Relaxed structures from a DFT study of interstitial Au in RuSi (P213)

They can include metastable forms and reference structures, such as a clean host or a free molecule. Learned potentials proposed many of the starting structures, and made any amorphous part.

A periodic cell (AuRu36Si36, atomic moments summing to 1 μB), relaxed in r2SCAN with forces of up to 0.14 eV/Å left:
73
Lattice="0 -4.7051 -9.4102 -9.4102 0 4.7051 -4.7051 9.4102 0" pbc="T T T"
Ru -5.24 2.893 -7.59
Si -2.711 -2.754 -7.534
Si -5.055 5.067 -6.688
Si -5.155 -4.332 -6.63
Ru -2.882 -0.546 -6.6
Si -5.107 0.448 -6.613
Ru -7.6 -0.516 -6.497
Ru -7.622 4.152 -6.531
Ru -1.632 -3.001 -5.407
Si -4.555 -2.025 -5.444
Ru -6.612 -2.94 -5.295
Ru -11.196 1.779 -5.264
Ru -6.544 1.862 -5.274
Si -8.991 -1.932 -5.14
Si -9.005 2.802 -5.148
Si -4.327 2.887 -5.116
Si -1.27 -0.445 -4.861
Si -11.345 -0.421 -4.304
Si -6.596 -0.372 -4.294
Si -11.37 4.276 -4.292
Si -6.642 4.309 -4.328
Ru -8.864 -4.156 -4.152
Ru -8.805 0.591 -4.201
Ru -4.302 0.779 -4.173
Ru -8.848 5.271 -4.218
Ru -4.095 5.229 -4.132
Au -3.04 -1.373 -3.941
Ru -9.909 -1.741 -2.947
Ru -9.952 2.923 -2.94
Ru -5.322 2.993 -2.894
Ru -5.221 7.545 -2.861
Si -7.539 -2.751 -2.756
Ru -5.382 -1.868 -2.848
Si -12.164 1.947 -2.776
Si -2.739 1.887 -2.762
Si -7.467 1.962 -2.781
Si -7.521 6.398 -2.431
Si -9.756 0.559 -2.104
Si -9.858 5.136 -1.973
Si -5.124 0.416 -1.939
Si -5.073 5.145 -1.899
Ru -7.604 -0.522 -1.782
Ru -7.643 4.145 -1.769
Ru -2.886 4.123 -1.797
Ru -12.277 4.156 -1.811
Ru -2.891 -0.496 -1.563
Ru -11.137 1.828 -0.572
Ru -6.493 1.807 -0.573
Ru -1.794 1.825 -0.517
Ru -11.217 6.491 -0.528
Si -8.85 -2.03 -0.401
Si -8.972 2.781 -0.369
Si -4.297 2.784 -0.435
Ru -6.475 6.464 -0.439
Si -9.031 7.474 -0.392
Si -4.281 7.467 -0.398
Si -6.588 -0.398 0.408
Si -11.317 4.262 0.414
Si -6.687 4.288 0.447
Si -6.632 9.049 0.539
Ru -8.756 0.549 0.584
Ru -4.174 0.607 0.612
Ru -8.881 5.263 0.578
Ru -4.13 5.269 0.561
Ru -5.296 2.933 1.749
Ru -9.955 2.877 1.83
Ru -9.981 7.601 1.796
Si -7.502 1.993 1.94
Si -7.478 6.653 1.935
Si -12.186 6.63 1.966
Si -9.865 0.374 2.774
Si -9.829 5.104 2.774
Ru -12.328 8.832 2.929

A periodic cell (AuRu36Si36, charge -1), relaxed in r2SCAN with forces of up to 0.14 eV/Å left:
73
Lattice="0 -4.7051 -9.4102 -9.4102 0 4.7051 -4.7051 9.4102 0" pbc="T T T"
Si -2.523 -2.528 -7.803
Ru -5.313 2.892 -7.569
Si -5.525 -4.637 -6.618
Ru -2.699 -0.439 -6.649
Si -5.095 0.46 -6.627
Si -5.119 5.088 -6.636
Ru -7.65 4.069 -6.472
Ru -7.612 -0.481 -6.447
Si -3.926 -3.21 -6.252
Ru -1.774 -2.923 -5.369
Ru -6.663 -3.011 -5.322
Si -8.928 -1.971 -5.154
Ru -11.204 1.836 -5.232
Ru -6.473 1.814 -5.18
Si -4.318 2.861 -5.055
Au -4.529 -1.468 -4.998
Si -8.989 2.778 -5.034
Si -2.011 -0.364 -4.303
Si -11.3 -0.312 -4.274
Si -11.423 4.252 -4.254
Si -6.647 4.294 -4.252
Si -6.662 -0.388 -4.18
Ru -8.903 -4.204 -4.132
Ru -8.834 0.617 -4.105
Ru -8.833 5.204 -4.094
Ru -4.203 5.26 -4.139
Ru -4.131 0.786 -3.97
Ru -9.812 -1.771 -2.967
Ru -5.371 7.586 -2.971
Ru -9.994 2.941 -2.862
Si -7.499 -2.754 -2.761
Ru -5.294 2.994 -2.826
Si -12.17 1.936 -2.729
Si -7.47 1.968 -2.71
Si -2.715 2.036 -2.714
Si -7.574 6.696 -2.741
Ru -5.328 -1.792 -2.634
Si -9.837 0.478 -1.917
Si -9.84 5.144 -1.875
Si -5.144 5.175 -1.904
Si -5.1 0.444 -1.809
Ru -12.345 4.152 -1.779
Ru -2.906 4.204 -1.766
Ru -7.641 -0.507 -1.733
Ru -2.872 -0.492 -1.71
Ru -7.637 4.155 -1.738
Ru -6.535 6.533 -0.551
Ru -6.514 1.808 -0.505
Ru -11.198 1.87 -0.496
Ru -1.757 1.868 -0.547
Ru -11.294 6.472 -0.506
Si -9.001 -1.924 -0.412
Si -9.001 2.788 -0.378
Si -4.334 2.838 -0.396
Si -9.026 7.476 -0.419
Si -4.361 7.479 -0.368
Si -6.696 -0.419 0.43
Si -11.381 4.285 0.442
Si -6.668 4.366 0.424
Si -6.665 9.025 0.466
Ru -8.89 0.574 0.593
Ru -8.874 5.279 0.561
Ru -4.167 5.31 0.552
Ru -4.179 0.611 0.698
Ru -9.945 2.944 1.825
Ru -5.353 2.975 1.773
Ru -10.028 7.519 1.758
Si -7.553 2.019 1.918
Si -12.241 6.589 1.956
Si -7.484 6.583 1.99
Si -9.913 0.376 2.754
Si -9.821 5.152 2.792
Ru -12.452 8.771 2.889

A periodic cell (AuRu36Si36, charge -1), relaxed in r2SCAN with forces of up to 0.11 eV/Å left:
73
Lattice="0 -4.7051 -9.4102 -9.4102 0 4.7051 -4.7051 9.4102 0" pbc="T T T"
Ru -4.061 0.473 -8.513
Ru -5.243 2.966 -7.473
Si -2.723 -2.838 -7.419
Si -5.148 -4.28 -6.658
Si -5.03 5.134 -6.566
Si -5.102 0.311 -6.468
Ru -7.666 4.153 -6.538
Ru -2.855 -0.682 -6.377
Ru -7.581 -0.575 -6.448
Ru -6.491 -2.928 -5.225
Ru -6.552 1.747 -5.233
Ru -11.188 1.777 -5.209
Si -8.944 -1.961 -5.067
Si -4.294 -1.985 -5.096
Si -9.028 2.698 -5.149
Si -4.276 2.777 -5.113
Ru -6.476 6.367 -5.148
Si -6.893 3.966 -4.421
Si -11.336 -0.505 -4.304
Si -6.658 -0.435 -4.254
Si -1.924 -0.394 -4.263
Si -11.3 4.263 -4.269
Ru -3.981 5.26 -4.226
Ru -8.792 -4.164 -4.079
Ru -8.861 0.512 -4.116
Ru -4.144 0.583 -4.15
Ru -8.885 5.241 -4.111
Ru -5.26 -1.783 -2.902
Ru -9.922 2.858 -2.899
Ru -5.293 2.959 -2.94
Si -5.958 5.336 -2.939
Ru -5.283 7.715 -2.936
Ru -9.936 -1.844 -2.843
Si -2.63 1.812 -2.788
Si -7.434 -2.781 -2.728
Si -12.122 1.95 -2.697
Si -7.482 1.922 -2.746
Si -7.681 6.831 -2.705
Si -9.803 0.361 -1.903
Si -5.1 0.467 -1.945
Ru -2.621 3.915 -1.924
Si -9.831 5.07 -1.902
Ru -7.566 -0.561 -1.789
Ru -2.913 -0.465 -1.784
Ru -12.198 4.144 -1.771
Ru -7.649 4.157 -1.752
Au -4.294 5.668 -1.522
Ru -6.456 1.826 -0.577
Ru -11.11 6.526 -0.557
Ru -1.69 1.724 -0.497
Ru -11.143 1.761 -0.536
Ru -6.601 6.571 -0.49
Si -8.965 -1.924 -0.414
Si -8.942 2.706 -0.398
Si -4.226 2.864 -0.392
Si -8.931 7.499 -0.355
Si -4.25 7.591 -0.151
Si -6.549 -0.395 0.389
Si -11.201 4.249 0.438
Si -6.558 4.328 0.427
Ru -8.746 0.514 0.541
Ru -4.141 0.602 0.545
Si -6.652 8.967 0.468
Ru -8.823 5.23 0.613
Ru -9.796 2.778 1.806
Ru -5.254 2.857 1.843
Si -12.024 6.702 1.824
Ru -9.918 7.612 1.809
Si -7.435 6.638 1.926
Si -7.441 1.926 1.958
Si -9.747 0.435 2.784
Si -9.815 5.039 2.799
Ru -12.301 8.84 2.936

A periodic cell (AuRu80Si80, charge +2, atomic moments summing to 1 μB), relaxed in r2SCAN:
161
Lattice="4.7051 9.4102 9.4102 9.4102 -4.7051 9.4102 4.7051 9.4102 -9.4102" pbc="T T T"
Ru 6.494 8.802 -6.467
Si 5.103 7.464 -5.111
Si 7.467 8.968 -4.246
Si 7.469 13.721 -4.25
Ru 5.267 5.283 -4.138
Ru 5.262 9.98 -4.141
Ru 4.147 7.645 -2.93
Ru 8.877 7.623 -2.892
Ru 8.862 12.338 -2.895
Si 6.649 6.652 -2.768
Si 6.645 11.354 -2.759
Si 4.265 5.124 -1.962
Si 8.985 5.114 -1.94
Si 9.027 9.831 -1.905
Si 8.993 14.552 -1.941
Ru 6.485 4.16 -1.784
Ru 6.508 8.861 -1.796
Ru 11.257 8.863 -1.726
Ru 12.232 6.401 -0.604
Ru 7.612 6.508 -0.569
Ru 7.613 11.215 -0.562
Si 5.188 2.728 -0.414
Si 5.155 7.515 -0.4
Si 9.817 7.464 -0.422
Si 9.805 12.224 -0.418
Si 12.16 4.235 0.407
Si 7.484 4.291 0.405
Si 7.468 9.011 0.416
Si 7.464 13.713 0.415
Ru 0.537 0.446 0.54
Au 1.502 2.999 0.483
Si 3.002 4.678 0.551
Ru 9.939 5.242 0.55
Ru 5.293 5.278 0.566
Si 12.092 9.163 0.577
Ru 5.274 9.977 0.565
Ru 9.926 10.01 0.576
Ru 9.97 14.699 0.559
Ru 4.147 2.844 1.787
Ru 8.828 2.908 1.787
Ru 4.141 7.634 1.805
Ru 8.838 7.623 1.777
Ru 8.835 12.348 1.79
Ru 8.832 17.011 1.812
Si 6.631 1.931 1.937
Si 6.638 6.67 1.939
Ru 13.406 7.59 1.853
Si 6.641 11.361 1.937
Si 11.315 11.4 1.95
Si 11.26 6.62 1.965
Si 11.356 16.031 1.95
Si 1.916 1.655 2.241
Si 4.324 0.411 2.774
Si 4.286 5.089 2.804
Si 8.973 5.109 2.758
Si 13.668 5.107 2.763
Si 8.968 9.831 2.773
Si 13.693 9.83 2.785
Si 8.99 14.549 2.767
Ru 6.478 4.148 2.909
Ru 11.187 4.147 2.9
Ru 6.493 8.86 2.925
Ru 11.166 8.861 2.925
Ru 11.188 13.585 2.926
Ru 7.608 1.81 4.135
Ru 12.314 1.8 4.139
Ru 7.607 6.493 4.124
Ru 7.609 11.21 4.14
Ru 12.318 11.208 4.129
Ru 2.956 1.758 4.245
Ru 12.294 6.498 4.158
Ru 12.331 15.914 4.169
Si 5.143 2.762 4.306
Si 9.805 2.796 4.27
Si 5.111 7.483 4.292
Si 9.809 7.459 4.27
Si 14.498 7.474 4.288
Si 9.819 12.185 4.265
Si 14.512 12.194 4.289
Si 7.469 -0.393 5.101
Si 7.456 4.303 5.104
Si 12.17 4.291 5.106
Si 7.465 9.006 5.127
Si 12.183 9.003 5.117
Si 7.468 13.721 5.126
Si 12.166 13.71 5.124
Ru 9.955 0.605 5.218
Ru 9.963 5.259 5.243
Ru 9.98 9.976 5.229
Ru 5.294 0.56 5.309
Ru 5.256 5.273 5.261
Ru 5.257 9.996 5.277
Ru 14.67 9.989 5.272
Ru 14.667 14.676 5.265
Ru 8.836 -1.768 6.426
Ru 8.875 12.33 6.445
Ru 8.836 2.951 6.487
Ru 4.139 7.626 6.492
Ru 8.855 7.582 6.461
Ru 13.566 7.618 6.486
Ru 13.529 12.33 6.483
Si 6.616 -2.765 6.614
Si 6.629 1.981 6.643
Si 11.366 1.959 6.609
Si 6.646 6.625 6.631
Si 11.358 6.626 6.629
Si 16.053 11.343 6.64
Si 6.659 11.371 6.641
Si 11.336 11.359 6.631
Si 8.991 0.607 7.362
Si 9.082 9.731 7.371
Ru 11.237 -0.458 7.514
Si 13.71 5.132 7.466
Si 8.996 5.152 7.453
Si 13.701 9.824 7.462
Ru 6.488 4.186 7.61
Ru 11.198 4.177 7.591
Ru 6.505 8.809 7.575
Ru 11.238 8.826 7.6
Ru 15.905 8.857 7.62
Ru 15.874 13.518 7.608
Si 9.066 -1.38 8.686
Ru 7.846 11.019 8.703
Ru 7.577 1.876 8.85
Ru 12.363 1.916 8.82
Ru 7.634 6.511 8.848
Ru 12.342 6.499 8.844
Ru 12.328 11.201 8.83
Ru 17.026 11.201 8.852
Si 9.785 2.886 8.99
Si 5.111 7.494 8.995
Si 9.839 7.484 9.003
Si 14.536 7.476 8.994
Si 14.515 12.168 8.99
Si 7.459 4.326 9.822
Si 12.181 4.313 9.82
Si 7.485 8.944 9.79
Si 12.211 8.985 9.808
Ru 9.881 0.718 9.946
Ru 9.981 5.288 9.969
Ru 10.037 9.921 9.975
Ru 14.671 9.974 9.968
Ru 8.816 2.97 11.207
Ru 8.844 7.616 11.22
Ru 13.559 7.619 11.201
Si 11.357 6.648 11.35
Si 11.328 1.981 11.38
Si 16.038 11.348 11.35
Si 9 5.148 12.185
Si 13.7 5.124 12.179
Si 13.691 9.829 12.171
Ru 11.197 4.157 12.331
Ru 11.207 8.841 12.338
Ru 15.905 8.864 12.322
Ru 11.21 -0.535 12.385
Ru 12.318 1.802 13.561
Ru 12.318 6.488 13.55
Si 9.828 7.475 13.709
Si 14.535 7.467 13.653
Si 12.169 4.294 14.539
Si 13.725 5.105 16.904

A periodic cell (AuRu80Si80, charge +1), relaxed in r2SCAN:
161
Lattice="4.7051 9.4102 9.4102 9.4102 -4.7051 9.4102 4.7051 9.4102 -9.4102" pbc="T T T"
Ru 6.495 8.8 -6.469
Si 5.098 7.467 -5.108
Si 7.47 13.721 -4.252
Si 7.466 8.968 -4.246
Ru 5.269 5.286 -4.136
Ru 5.263 9.982 -4.144
Ru 4.144 7.645 -2.93
Ru 8.876 7.625 -2.889
Ru 8.862 12.34 -2.892
Si 6.648 6.654 -2.767
Si 6.646 11.355 -2.76
Si 4.261 5.123 -1.961
Si 8.983 5.113 -1.938
Si 9.024 9.831 -1.905
Si 8.993 14.554 -1.942
Ru 6.486 4.162 -1.783
Ru 6.506 8.863 -1.797
Ru 11.252 8.861 -1.728
Ru 12.22 6.403 -0.603
Ru 7.608 6.509 -0.567
Ru 7.612 11.217 -0.562
Si 5.183 2.728 -0.418
Si 5.153 7.517 -0.399
Si 9.814 7.46 -0.421
Si 9.803 12.225 -0.416
Si 12.16 4.236 0.408
Si 7.482 4.292 0.404
Si 7.468 9.011 0.414
Si 7.463 13.713 0.413
Ru 0.535 0.433 0.538
Au 1.508 2.983 0.48
Si 2.995 4.676 0.551
Ru 9.933 5.238 0.552
Ru 5.289 5.282 0.567
Si 12.085 9.166 0.572
Ru 5.273 9.979 0.567
Ru 9.923 10.011 0.572
Ru 9.971 14.698 0.552
Ru 4.149 2.842 1.789
Ru 8.827 2.908 1.786
Ru 4.141 7.638 1.809
Ru 8.837 7.623 1.778
Ru 13.401 7.622 1.844
Ru 8.834 12.349 1.792
Ru 8.829 17.006 1.818
Si 6.629 1.932 1.939
Si 6.636 6.671 1.942
Si 6.641 11.361 1.94
Si 11.262 6.625 1.962
Si 11.314 11.402 1.952
Si 11.353 16.03 1.952
Si 1.925 1.649 2.241
Si 13.669 5.11 2.747
Si 4.322 0.41 2.772
Si 4.283 5.089 2.805
Si 8.973 5.107 2.759
Si 8.965 9.83 2.773
Si 13.696 9.839 2.787
Si 8.989 14.551 2.764
Ru 6.475 4.147 2.91
Ru 11.187 4.143 2.898
Ru 6.494 8.86 2.927
Ru 11.159 8.861 2.925
Ru 11.186 13.585 2.926
Ru 7.605 1.81 4.137
Ru 12.311 1.797 4.142
Ru 7.608 6.491 4.126
Ru 12.298 6.494 4.15
Ru 7.611 11.21 4.142
Ru 12.317 11.208 4.13
Ru 2.96 1.758 4.247
Ru 12.329 15.917 4.17
Si 5.144 2.761 4.312
Si 9.804 2.795 4.271
Si 5.113 7.486 4.297
Si 9.809 7.456 4.27
Si 14.5 7.472 4.284
Si 9.816 12.185 4.266
Si 14.512 12.195 4.293
Si 7.471 -0.393 5.103
Si 7.456 4.302 5.105
Si 12.172 4.289 5.102
Si 7.464 9.007 5.13
Si 12.183 9.003 5.112
Si 7.467 13.719 5.128
Si 12.166 13.713 5.125
Ru 9.951 0.606 5.218
Ru 9.967 5.256 5.24
Ru 9.982 9.976 5.231
Ru 5.295 0.56 5.31
Ru 5.256 5.274 5.26
Ru 5.255 10 5.277
Ru 14.672 9.988 5.268
Ru 14.669 14.677 5.267
Ru 8.838 -1.764 6.431
Ru 8.879 12.33 6.446
Ru 8.839 2.949 6.487
Ru 4.139 7.631 6.494
Ru 8.861 7.579 6.462
Ru 13.567 7.617 6.482
Ru 13.529 12.331 6.483
Si 6.615 -2.762 6.616
Si 6.63 1.979 6.645
Si 11.367 1.955 6.615
Si 6.648 6.624 6.633
Si 11.362 6.624 6.627
Si 16.055 11.344 6.64
Si 6.661 11.369 6.648
Si 11.335 11.363 6.63
Si 9.004 0.604 7.371
Si 8.996 5.151 7.45
Si 9.085 9.725 7.371
Ru 11.242 -0.457 7.508
Si 13.709 5.131 7.462
Si 13.7 9.824 7.458
Ru 6.489 4.183 7.608
Ru 11.194 4.175 7.59
Ru 6.511 8.803 7.567
Ru 11.242 8.822 7.598
Ru 15.904 8.856 7.615
Ru 15.873 13.514 7.61
Si 9.065 -1.388 8.697
Ru 7.849 11.009 8.702
Ru 12.36 1.923 8.828
Ru 7.637 6.506 8.849
Ru 12.345 6.499 8.842
Ru 12.325 11.198 8.831
Ru 7.58 1.875 8.851
Ru 17.025 11.199 8.851
Si 9.787 2.883 8.997
Si 5.111 7.494 8.999
Si 9.842 7.482 9.005
Si 14.538 7.476 8.996
Si 14.514 12.167 8.991
Si 7.459 4.324 9.821
Si 12.182 4.314 9.82
Si 7.48 8.937 9.785
Si 12.216 8.986 9.806
Ru 9.881 0.719 9.957
Ru 9.985 5.289 9.971
Ru 10.041 9.92 9.974
Ru 14.67 9.974 9.966
Ru 8.816 2.978 11.211
Ru 8.842 7.617 11.22
Ru 13.56 7.617 11.203
Si 11.33 1.984 11.382
Si 11.356 6.649 11.353
Si 16.037 11.344 11.352
Si 13.702 5.127 12.183
Si 9 5.151 12.187
Si 13.692 9.828 12.172
Ru 11.197 4.157 12.333
Ru 11.206 8.84 12.338
Ru 15.905 8.863 12.323
Ru 11.213 -0.542 12.383
Ru 12.32 1.804 13.561
Ru 12.316 6.491 13.554
Si 9.827 7.475 13.712
Si 14.537 7.467 13.657
Si 12.169 4.296 14.543
Si 13.734 5.11 16.916

A periodic cell (AuRu80Si80, charge -1), relaxed in r2SCAN:
161
Lattice="4.7051 9.4102 9.4102 9.4102 -4.7051 9.4102 4.7051 9.4102 -9.4102" pbc="T T T"
Ru 6.492 8.797 -6.473
Si 5.099 7.465 -5.115
Si 7.464 8.957 -4.246
Ru 5.263 9.989 -4.154
Si 7.491 13.735 -4.242
Ru 5.271 5.281 -4.139
Ru 4.15 7.647 -2.943
Ru 8.879 7.619 -2.891
Ru 8.867 12.339 -2.891
Si 6.648 6.653 -2.772
Si 6.652 11.354 -2.77
Si 4.26 5.119 -1.963
Si 8.98 5.102 -1.942
Si 9.031 9.824 -1.901
Si 8.991 14.559 -1.942
Ru 6.487 4.158 -1.784
Ru 6.511 8.861 -1.802
Ru 11.253 8.859 -1.715
Ru 12.209 6.392 -0.623
Ru 7.61 6.505 -0.571
Ru 7.616 11.215 -0.565
Si 5.18 2.721 -0.422
Si 9.821 7.45 -0.42
Si 5.164 7.519 -0.393
Si 9.81 12.216 -0.416
Si 12.162 4.235 0.4
Si 7.48 4.289 0.403
Si 7.475 9.01 0.409
Si 7.464 13.707 0.414
Ru 0.542 0.437 0.533
Au 1.523 3.012 0.522
Si 2.991 4.713 0.593
Ru 9.926 5.226 0.551
Ru 5.296 5.281 0.574
Si 12.126 9.176 0.578
Ru 5.277 9.976 0.563
Ru 9.927 9.997 0.579
Ru 9.971 14.701 0.555
Ru 4.163 2.831 1.78
Ru 8.817 2.897 1.787
Ru 4.137 7.638 1.814
Ru 8.836 7.616 1.775
Ru 8.836 12.345 1.792
Ru 8.826 17.01 1.822
Si 6.615 1.93 1.942
Si 6.633 6.672 1.942
Ru 13.382 7.528 1.859
Si 6.643 11.356 1.942
Si 11.321 11.396 1.942
Si 11.252 6.599 1.971
Si 11.356 16.03 1.95
Si 1.869 1.67 2.29
Si 13.655 5.119 2.748
Si 13.734 9.8 2.74
Si 4.319 0.415 2.762
Si 4.271 5.084 2.82
Si 8.967 5.097 2.762
Si 8.973 9.82 2.774
Si 8.993 14.548 2.764
Ru 6.471 4.145 2.916
Ru 11.178 4.13 2.899
Ru 11.165 8.844 2.917
Ru 6.497 8.86 2.925
Ru 11.192 13.579 2.923
Ru 7.604 1.805 4.139
Ru 12.311 1.789 4.144
Ru 7.604 6.491 4.123
Ru 7.616 11.207 4.141
Ru 12.336 11.183 4.106
Ru 12.27 6.478 4.187
Si 14.482 7.48 4.241
Ru 12.332 15.911 4.167
Ru 2.972 1.732 4.257
Si 5.145 2.748 4.311
Si 9.798 2.79 4.278
Si 9.81 7.445 4.266
Si 5.116 7.496 4.306
Si 9.826 12.176 4.263
Si 14.519 12.183 4.283
Si 7.476 -0.398 5.107
Si 7.452 4.303 5.107
Si 12.159 4.28 5.107
Si 7.463 9.005 5.131
Si 12.19 8.99 5.1
Si 7.464 13.716 5.136
Si 12.166 13.703 5.121
Ru 9.948 0.605 5.233
Ru 9.946 5.245 5.242
Ru 9.989 9.97 5.225
Ru 5.308 0.552 5.317
Ru 5.254 5.281 5.261
Ru 5.257 9.998 5.278
Ru 14.682 9.979 5.263
Ru 14.669 14.67 5.264
Ru 8.841 -1.763 6.443
Ru 8.887 12.325 6.441
Ru 8.828 2.945 6.49
Ru 4.144 7.635 6.51
Ru 8.864 7.578 6.457
Ru 13.579 7.617 6.476
Ru 13.528 12.318 6.473
Si 6.614 -2.759 6.608
Si 11.377 1.945 6.621
Si 6.622 1.984 6.645
Si 6.653 6.625 6.635
Si 11.37 6.617 6.617
Si 16.061 11.336 6.637
Si 6.666 11.367 6.646
Si 11.339 11.359 6.62
Si 9.015 0.6 7.408
Si 13.713 5.134 7.449
Si 8.991 5.15 7.448
Si 9.086 9.725 7.371
Si 13.701 9.82 7.449
Ru 11.26 -0.472 7.514
Ru 6.483 4.198 7.604
Ru 11.196 4.174 7.581
Ru 6.514 8.801 7.567
Ru 11.245 8.816 7.59
Ru 15.907 8.852 7.616
Ru 15.863 13.497 7.608
Si 9.074 -1.414 8.726
Ru 7.841 11.016 8.696
Ru 7.538 1.895 8.845
Ru 12.386 1.929 8.821
Ru 12.349 6.493 8.838
Ru 12.326 11.191 8.825
Ru 7.642 6.508 8.851
Ru 17.023 11.195 8.857
Si 9.767 2.899 8.969
Si 5.108 7.501 9.003
Si 9.849 7.479 9.003
Si 14.539 7.471 8.992
Si 14.51 12.16 8.993
Si 7.458 4.324 9.816
Si 12.185 4.303 9.811
Si 7.482 8.945 9.787
Si 12.218 8.978 9.799
Ru 9.866 0.75 9.856
Ru 9.99 5.286 9.963
Ru 10.042 9.909 9.966
Ru 14.669 9.967 9.967
Ru 8.821 2.973 11.197
Ru 8.846 7.614 11.22
Ru 13.56 7.611 11.203
Si 11.319 1.949 11.387
Si 11.355 6.644 11.355
Si 16.037 11.336 11.353
Si 9.002 5.146 12.178
Si 13.701 5.125 12.182
Si 13.69 9.822 12.174
Ru 11.193 4.155 12.322
Ru 11.205 8.838 12.338
Ru 15.902 8.857 12.328
Ru 11.295 -0.516 12.41
Ru 12.326 1.841 13.582
Ru 12.317 6.489 13.557
Si 9.831 7.471 13.712
Si 14.534 7.466 13.668
Si 12.168 4.285 14.536
Si 13.738 5.108 16.922

A periodic cell (AuRu80Si80, atomic moments summing to 1 μB), relaxed in r2SCAN:
161
Lattice="4.7051 9.4102 9.4102 9.4102 -4.7051 9.4102 4.7051 9.4102 -9.4102" pbc="T T T"
Ru 6.481 8.808 -6.479
Si 5.097 7.467 -5.114
Ru 7.662 11.161 -5.15
Si 7.456 8.969 -4.251
Si 7.486 13.752 -4.205
Ru 5.263 5.284 -4.133
Ru 5.257 9.996 -4.148
Ru 8.855 7.628 -2.899
Ru 4.141 7.652 -2.941
Ru 8.867 12.34 -2.884
Si 6.633 6.657 -2.762
Si 6.648 11.357 -2.755
Si 4.253 5.11 -1.949
Si 8.975 5.121 -1.935
Si 9.008 9.836 -1.917
Si 8.994 14.556 -1.922
Ru 6.479 4.166 -1.769
Ru 6.5 8.869 -1.797
Ru 11.209 8.871 -1.754
Ru 12.205 6.443 -0.608
Ru 7.607 6.519 -0.564
Ru 7.615 11.213 -0.553
Si 5.152 2.739 -0.405
Si 5.15 7.524 -0.395
Si 9.81 7.472 -0.415
Si 9.813 12.207 -0.409
Si 7.49 4.296 0.409
Si 12.158 4.265 0.402
Si 7.469 9.012 0.415
Si 7.461 13.713 0.425
Ru 0.532 0.495 0.517
Si 12.14 9.097 0.487
Au 1.694 3.053 0.611
Ru 9.931 5.247 0.562
Ru 5.308 5.294 0.586
Ru 5.266 9.976 0.57
Ru 9.947 9.996 0.574
Ru 9.962 14.703 0.561
Si 3.016 4.846 0.768
Ru 4.21 2.862 1.831
Ru 8.825 2.906 1.792
Ru 4.116 7.629 1.815
Ru 8.838 7.631 1.786
Ru 13.429 7.57 1.85
Ru 8.838 12.342 1.794
Ru 8.823 17.027 1.809
Si 6.618 1.941 1.947
Si 6.64 11.357 1.944
Si 11.329 11.383 1.944
Si 11.349 16.034 1.947
Si 11.271 6.624 1.964
Si 6.642 6.676 1.952
Si 1.719 1.689 2.383
Si 13.628 5.108 2.745
Si 4.308 0.439 2.76
Si 8.97 5.11 2.769
Si 8.984 9.83 2.772
Si 13.706 9.82 2.765
Si 8.987 14.545 2.77
Ru 11.178 4.143 2.906
Ru 6.5 4.162 2.937
Si 4.319 5.11 2.878
Ru 11.179 8.849 2.914
Ru 6.485 8.86 2.925
Ru 11.188 13.579 2.924
Ru 7.608 1.806 4.142
Ru 12.307 1.796 4.141
Ru 7.611 6.504 4.138
Ru 7.613 11.203 4.141
Ru 12.33 11.201 4.123
Ru 12.283 6.492 4.173
Ru 12.318 15.919 4.165
Si 5.139 2.758 4.303
Si 9.803 2.786 4.286
Si 5.117 7.502 4.318
Si 9.817 7.46 4.273
Si 14.472 7.513 4.295
Si 9.823 12.179 4.264
Si 14.51 12.203 4.308
Si 7.461 -0.391 5.109
Si 7.464 4.31 5.128
Si 12.159 4.291 5.111
Si 7.461 9.002 5.129
Si 12.187 9.003 5.112
Si 7.461 13.716 5.135
Si 12.158 13.713 5.127
Ru 9.943 0.595 5.241
Ru 9.991 9.97 5.226
Ru 5.291 0.566 5.299
Ru 5.257 5.284 5.281
Ru 9.954 5.255 5.252
Ru 5.25 9.998 5.275
Ru 14.67 9.998 5.292
Ru 14.66 14.685 5.27
Ru 8.824 -1.766 6.447
Ru 8.887 12.326 6.443
Ru 8.835 2.937 6.498
Ru 4.137 7.642 6.516
Ru 8.861 7.584 6.468
Ru 13.568 7.621 6.495
Ru 13.52 12.337 6.493
Si 6.599 -2.743 6.614
Si 11.358 1.948 6.618
Si 6.63 1.971 6.649
Si 6.653 6.629 6.644
Si 11.36 6.623 6.632
Si 6.671 11.363 6.618
Si 11.331 11.366 6.635
Si 16.052 11.357 6.655
Si 9.001 0.53 7.434
Si 9.097 9.728 7.37
Ru 11.234 -0.499 7.513
Si 8.991 5.144 7.461
Si 13.704 5.135 7.457
Si 13.696 9.826 7.474
Ru 6.49 4.181 7.62
Ru 11.194 4.176 7.593
Ru 6.504 8.802 7.574
Ru 11.244 8.822 7.602
Ru 15.905 8.855 7.63
Ru 15.867 13.527 7.62
Si 9.282 -1.597 8.737
Ru 7.82 10.998 8.666
Ru 7.571 1.859 8.849
Ru 12.371 1.92 8.804
Ru 12.341 6.499 8.847
Ru 12.318 11.201 8.837
Ru 7.632 6.508 8.857
Ru 17.016 11.204 8.861
Si 9.779 2.872 8.983
Si 5.104 7.502 9
Si 9.836 7.487 9.009
Si 14.534 7.474 9.003
Si 14.507 12.171 8.997
Si 7.454 4.323 9.826
Si 12.177 4.31 9.819
Si 7.467 8.954 9.795
Si 12.207 8.991 9.814
Ru 9.885 0.722 9.925
Ru 9.98 5.292 9.972
Ru 10.029 9.924 9.97
Ru 14.665 9.975 9.974
Ru 8.82 2.973 11.206
Ru 8.834 7.627 11.223
Ru 13.554 7.618 11.208
Si 11.273 1.995 11.436
Si 11.348 6.655 11.355
Si 16.035 11.348 11.352
Si 13.689 5.124 12.184
Si 8.988 5.153 12.183
Si 13.69 9.826 12.181
Ru 11.184 4.176 12.338
Ru 11.196 8.846 12.335
Ru 15.902 8.857 12.33
Ru 11.269 -0.478 12.451
Ru 12.321 1.849 13.604
Ru 12.31 6.5 13.558
Si 9.816 7.484 13.709
Si 14.525 7.473 13.673
Si 12.163 4.306 14.552
Si 13.72 5.12 16.912
